Benchmark for Ba4B11O20F (Cmc21)

### Volume
| source | value | notes |
|---|---|---|
| AM05 | 12.3 Å³/atom | calculated |
| PBE0 | 12.24 Å³/atom | calculated |
| optB86b-vdW | 12.07 Å³/atom | calculated |
| vdW-DF2 | 12.77 Å³/atom | calculated |
| optB88-vdW | 12.14 Å³/atom | calculated |
| BLYP | 13.02 Å³/atom | calculated |
| GGA-PBE | 12.59 Å³/atom | calculated |
| DFT-LDA | 11.55 Å³/atom | calculated |
| rev-vdW-DF2 | 12.12 Å³/atom | calculated |
| r²SCANh | 12.07 Å³/atom | calculated |
| r²SCAN | 12.14 Å³/atom | calculated |
| GGA-PBEsol | 12.05 Å³/atom | calculated |
| revPBE | 13.03 Å³/atom | calculated |
| HSE | 12.23 Å³/atom | calculated |
| expt. | 12.04 Å³/atom | 296 K, diffraction |